Calculated properties

- TiSi2O6 (C2/c): HSE06 (remark: without LO-TO splitting) top zone-centre optical mode 1140 cm^-1
- NdGaO3 (P6_3cm): r²SCAN formation energy per atom -2.82 eV/atom
- TaCo5 (Cmmm): r2SCAN+rVV10 ωp,a 4.14 eV, b-axis plasma energy ħω_p 2.84 eV, plasma frequency ωp along c 4.67 eV, max. eigenvalue of the ωp tensor 4.67 eV
- IrAs2 (P-1): r2SCAN+D4, from the Fermi surface average plasma frequency 2.48 eV
- HfCuSiAs (P4/nmm): r²SCAN formation energy per atom -0.59 eV/atom
- GaSiO3 (P4_32_12): r²SCAN mass per unit volume 3.54 g/cc, energy relative to competing phases 157 meV/atom, cohesive energy 5.57 eV/atom
- Tm2CdIn5(041) (Pbam): r²SCAN surface energy per unit area 0.86 J/m^2
- K4Nb15O24 (C2/m): r²SCAN shear modulus 88 GPa, tensile modulus 225 GPa
- Cd2GeSiP4 (I-4), temperature: 600, bands: hse06, carriers: holes, doping: 19: phonons at Γ and the response to a field (r2SCAN) total (electronic + ionic) dielectric constant passed to AMSET 12.7, effective POP energy 38 meV
- GaOF(010) (Pmn2_1): r²SCAN surface energy per unit area 0.58 J/m^2
- SrAl2O4 (P21): r2SCAN0 theoretical electronic band gap 7.12 eV [expt.: band gap 6.5 eV]
- CsNaO2 (P63/mmc): r2SCANh, of the electrons alone, at long wavelengths birefringence 0.187, refractive index 1.672
- NiPtSi2(102) (Pmc2_1), no spin: r²SCAN surface energy per unit area 1.61 J/m^2
- Ag2GaAlO4 (P-3m1): r²SCAN r2SCAN phonon thermal conductivity in the a direction at 300 K from Boltzmann transport theory 27.91 W/(m K), r2SCAN lattice thermal conductivity κL in the b direction at 300 K from the phonon Boltzmann equation 27.91 W/(m K), lattice thermal conductivity along the c axis at 300 K (BTE, r2SCAN) 26.01 W/(m K), phonon mean free path at which the normalized cumulative κL reaches 0.5 (BTE with r2SCAN, T = 300 K) 41.2 nm, isotope-pure κph at T = 300 K, averaged over directions (BTE, r2SCAN) 27.74 W/(m K), proportion of heat-carrying phonon scattering due to four-phonon interactions in an r2SCAN BTE calculation at 300 K 12.0 %
- NaP5 (Pnma): r2SCAN's bands fitted to HSE06's (with spin-orbit coupling) electronic band gap used (HSE06 hybrid functional, spin-orbit effects included) 2.05 eV
- Sr3Ga2N4 (Pnna), carriers: electrons: HSE06 smallest vertical energy difference, up to 5 eV, between the electron band and the next band near the conduction band edge in HSE06 1.20 eV